Compound	Symmetry	Theory	Remark	Heat of formation [eV/atom]	measured
S2 Sn1 Zn1	P4/mmm	PBEsol	-	-0.40	-
O5 V1 W1	Pmn21	WC	doubtful: it includes the strain energy of another functional's geometry	-2.36	-
ordered Zr0.25Ti0.75Si	Pm	WC	doubtful: it includes the strain energy of another functional's geometry	-0.84	-
Li2 Nb1 O6 Ta1	R3	PBE	doubtful: it includes the strain energy of another functional's geometry	-2.67	-
ordered Sn0.75Ge0.25Te2	P2/m	LDA	-	-0.09	-
S2 Se6 Ta3 W1	P3m1	rVV10	-	-0.75	-
D023 ZrAl3	I4/mmm	TPSS	-	-0.50	formation enthalpy -206.4 kJ/mol, or -0.5348 eV/atom (D023 tetragonal (tI16), 298 K, solution calorimetry in liquid Al)
Ga3 Lu1 O6	Cm	PBE	-	-2.17	-
Ta1 W3	R-3m	PBEsol	-	0.45	-
As1 Ga1 In1 N1	R3m	PBE	-	-0.07	-
Ba1 P2 Pd2	P4/mmm	PBEsol	-	-0.86	-
GeSb2Se4	R-3m	LAK	-	0.14	-
GaGe2SbTe5	P3m1	LDA	doubtful: it includes the strain energy of another functional's geometry	-0.11	-
SnSi5C6	Pm	PET-MAD-S 1.6 (machine-learned potential)	-	-0.08	-
Ge5Si3	P3m1	PET-OMAD-S (machine-learned potential)	-	0.01	-
Nb1 Si6 Ti1 W1	P2	LDA	doubtful: it includes the strain energy of another functional's geometry	-0.57	-
Pt1 Si2 Ti1	Pmmm	r2SCAN	-	-0.55	-
Ge4 Ni1 Pd2 Pt1	Pm	PET-OMat-S (machine-learned potential)	-	-0.40	-
ordered Mg0.5Zn0.5O	C2/m	SevenNet-l3i5 (machine-learned potential)	-	-2.02	-
H1 Li1 O6 P2	R32	PBE+D3	-	-1.47	-
Cd3 Se2 Sn1 Te2	Pm	rVV10	-	-0.37	-
RuPd2NiSi2	P3m1	r2SCAN	doubtful: it includes the strain energy of another functional's geometry	-0.38	-
Hg3Se2Te	P63mc	PBEsol	-	-0.19	-
Hg6S3Se2Te	P3m1	PBE	doubtful	-0.13	-